Calculated properties

formula & space group & theory & remark & cell volume per atom [Å³/atom] & experimental value \\
\hline
rhombohedral Cd3 Mg2 S1 Te4 & R3m & HSE06 & - & 32.4 & - \\
orthorhombic F1 H1 Mg4 N2 & Imma & SCAN+rVV10 & - & 10.9 & - \\
VIr2Te3Se3 & Cm & PBEsol & - & 21.5 & - \\
monoclinic S2 Se5 Te1 Zn8 & Pm & PBEsol & - & 22.3 & - \\
monoclinic Nb2 O6 Sn1 & C2/c & r2SCAN+D3(BJ) & - & 12.9 & volume = 12.87 Å³/atom (diffraction) \\
trigonal Cu1 Ga2 Ni3 Zr2 & P3m1 & PBEsol & - & 14.3 & - \\
BaTe & Pm-3m & HSE06 & - & 37.7 & BaTe (Fm-3m): volume = 42.62 Å³/atom (diffraction) \\
triclinic Cd2 Hg3 S6 Se2 Zn3 & P1 & Stillinger-Weber (force field) & - & 23.7 & - \\
orthorhombic Cu3 Ni1 & Pmmn & r²SCAN & - & 11.1 & - \\
orthorhombic Al6 Hf3 Ti4 Zr1 & Imm2 & MACE-MPA-0 (machine-learned potential) & - & 17.9 & - \\
triclinic Pb4 S1 Te3 & P-1 & MACE-MPA-0 (machine-learned potential) & - & 33.3 & - \\
NaAcPo2 & R-3m & r²SCAN & - & 39.4 & - \\
monoclinic Hf1 O4 Zr7 & Cm & PBEsol & - & 15.4 & - \\
luberoite (Pt5Se4) & - & r²SCAN & - & 18.8 & volume = 18.35 Å³/atom (diffraction) \\
CdZn2S3 & Imm2 & PET-MAD-S 1.6 (machine-learned potential) & - & 21.3 & - \\
Sc3Cu & Pnma & PET-OMat-S+D3(BJ) (machine-learned potential) & doubtful & 19.8 & - \\